DFT results

crystal & symmetry & functional & remark & result & expt. \\
\hline
Ni31Si12 & P321 & r2SCAN+D4 & - & elastic stiffness constant C33 344 GPa; elastic stiffness constant C44 67.9 GPa; elastic stiffness constant C66 81.7 GPa & - \\
Y2Fe14B & P42/mnm & HSE06 & - & mean atomic volume 14.1 Å3/atom & volume 13.54 Å³/atom (diffraction) \\
double perovskite Ca2AlNbO6 & - & revPBE & of the electrons alone, at long wavelengths & refractive index (RI) 2.14; birefringence Δn 0.0181 & - \\
rock-salt PbSe & Fm-3m & r2SCAN0 & - & mean atomic volume 29.2 Å3/atom & volume 28.67 Å³/atom (298 K, diffraction) \\
MgCu2-type ZrV2 & - & r2SCAN & - & cohesion energy 4.94 eV per atom & - \\
B2 YRh & Pm-3m & r2SCAN+rVV10 & - & E_form -0.86 eV per atom & formation enthalpy -152 kJ/mol, or -0.789 eV/atom (298 K, high temperature calorimetry) \\
V2GeC & P63/mmc & revTPSS & without LO-TO splitting & top zone-centre optical mode 697 cm-1 & - \\
tetragonal TlS & I4/mcm & rVV10 & - & mean atomic volume 27.1 Å3/atom & volume 25.76 Å³/atom (diffraction) \\
NaBH4 & P42/nmc & vdW-DF2 & - & mean atomic volume 9.3 Å3/atom & - \\
gahnite (zinc aluminate) & - & r2SCAN0 & - & ε_inf 3.02 & - \\
Nd3Ni13B2 & P6/mmm & r2SCAN+D4 & - & mean atomic volume 12.9 Å3/atom & volume 13.14 Å³/atom (diffraction) \\
Cs2W3O9(TeO3) & P6_3 & BLYP & - & ε_inf 4.11 & - \\
EuGa2Se4 & Fddd & PBE0 & - & net magnetization 0.00 μ_B/atom & - \\
HfB2O5 & P21/c & PET-OMAD, Reuss's bound at 300 K, on a structure that the potential relaxed and DFT didn't & - & incompressibility 214 GPa & bulk modulus 223 GPa (single crystal, synchrotron single-crystal X-ray diffraction in a diamond anvil cell) \\
Zr2Co & I4/mcm & revPBE+D3 & - & E_form -0.28 eV per atom & formation enthalpy -79.19 kJ/mol, or -0.2736 eV/atom (298 K, direct synthesis calorimetry) \\
K2EuGeSe5 & P2_1/c & r2SCAN+D4 & - & spin moment at the Eu site 6.83 μ_B & - \\